We ran HSE06 on orthorhombic barium indium oxide and found that its calculated direct band gap is 2.19 eV. In experiments on Ba2In2O5 (Ima2), the optical gap is 2.94 eV (at an unstated temperature, by diffuse reflectance spectroscopy, on a polycrystal).
When the β-YPS (110) surface (C2/m, no. 12) is calculated with the study of adsorption in HSE06 (starting from r²SCAN's structures), the H adsorption energy (HSE06) is 1.88 eV.
We ran r²SCAN+rVV10 on Hf3O10Sr4 (I4/mmm, no. 139) and found that its total magnetic moment per atom is 0.00 μB/atom.
We ran RPBE on the (310) surface of tetragonal Fe2B (I4/mcm) and found that its WF is 4.30 eV. In experiments on Fe2B (I4/mcm), the work function is 3.3 eV.
When TlZrTe2 (P-3m1) is calculated with r²SCAN+rVV10, the mass density is 7.55 g/cm^3, the formation energy with respect to competing phases is -15 meV atom⁻¹, the cohesive energy (E_coh) is 4.16 eV per atom and the total density of states (TDOS) at E_F is 0.43 per eV per atom.
When the AgAuTe (20-1) surface (C2/m, no. 12) is calculated with the study of adsorption in HSE06+D4 (starting from r²SCAN's structures), the O adsorption energy (HSE06+D4) is 2.33 eV, the S adsorption energy (HSE06+D4) is 0.54 eV and the HSE06+D4 adsorption energy difference (O minus S) is 1.794 eV.
We ran HSE06 on yttrium indate (YInO3) (Pnma, no. 62) and found that its calculated direct band gap is 4.30 eV, its calculated energy gap including spin-orbit interaction is 4.30 eV, its mass density is 6.49 g/cm^3 and its formation energy with respect to competing phases is 57 meV atom⁻¹. Experimentally, YInO3 (P63cm) has a band gap of 3.8 eV (powder, diffuse reflectance edge).
When Sc5Si3 (P63/mcm, no. 193) is calculated with PBEsol, the total magnetic moment per atom is 0.00 μB/atom.
When the RhZr (111) surface (Cmcm, no. 63) is calculated with r²SCAN, the E_surf is 1.79 J m⁻².
When As4Si3 (I-42m, no. 121) is calculated with DD-r²SCANH with spin-orbit coupling, the calculated E_gap is 0.61 eV.
We ran r²SCAN on LiAsO3 (R3c) and found that its clamped-ion permittivity ε_∞ computed with the r2SCAN functional is 4.45.
We ran r²SCAN on the AlC2Ta3 MAX phase (10-12) surface and found that its E_surf is 2.58 J m⁻².
We ran PBEsol on Ba3O6Ti2 (I4/mmm, no. 139) and found that its shear modulus of elasticity is 56 GPa and its Young modulus is 144 GPa.
We ran r²SCAN on CCa2Ni6Si (R-3m, no. 166) and found that its total magnetic moment per atom is 0.00 μB/atom.
We ran r²SCAN+rVV10 on Dy10Sb3Sn3 (P-62m, no. 189) (remark: 4f moments left out) and found that its total magnetic moment per atom is 0.00 μB/atom.
When HgCdTeSe (I212121) is calculated with derived from HSE06, and from the study of doping limits (r²SCAN+rVV10, against HSE06's band edges), the Fermi energy range ΔE_F between the two doping limits is 1.40 eV.
We ran r²SCAN on the CoGe4Mn (211) surface (I4/m, no. 87) and found that its E_surf is 0.88 J m⁻².
We ran r²SCAN on Cl2Fe2O4Sr3 (I4/mmm, no. 139) and found that its shear modulus of elasticity is 44 GPa and its Young modulus is 110 GPa.
When the Co3GeNb2 (21-30) surface (P63/mmc, no. 194) is calculated with r²SCAN, the E_surf is 2.49 J m⁻².
When NbNi2Ir (Cmcm) is calculated with r²SCAN, the mass density is 12.81 g/cm^3, the formation energy with respect to competing phases is -19 meV atom⁻¹, the cohesive energy (E_coh) is 6.15 eV per atom and the total density of states (TDOS) at E_F is 0.37 per eV per atom.
When antimony mononitride (SbN) (P213, no. 198) is calculated with r²SCAN+rVV10, the mass density is 6.49 g/cm^3 and the cohesive energy (E_coh) is 3.48 eV per atom.
When Ti2TaTl (P4/mmm) is calculated with r²SCAN, the total magnetic moment per atom is 0.00 μB/atom.
We ran r²SCAN on the Co5Fe2 (401) surface (C2/m, no. 12) (slab: large) and found that its O adsorption energy (r2SCAN) is -0.789 eV.
We ran a learned potential, on slabs that it relaxed and DFT didn't on CHfNb (Pnma, no. 62) and found that its area-weighted surface energy of the Wulff shape (MLIP-relaxed slabs, no DFT relaxation) is 2.88 J m⁻², its surface area share of the dominant form in the equilibrium morphology (slabs relaxed by ML potential, not DFT) is 26 %, its equilibrium morphology flatness from MLFF-optimised slabs without DFT re-optimisation is 1.111, its Wulff shape elongation (MLIP-relaxed slabs, no DFT relaxation) is 1.01 and its sphericity of the equilibrium crystal shape from slabs relaxed with a machine-learning potential rather than DFT is 0.96.